Computed values

alpha-alane (AlH3) / PET-MAD-S 1.6+D3(BJ) (machine-learned potential) / volume: 8.2 Å³ per atom; vs expt.: AlH3 (Pnnm): volume = 9.52 Å³/atom (293 K, diffraction)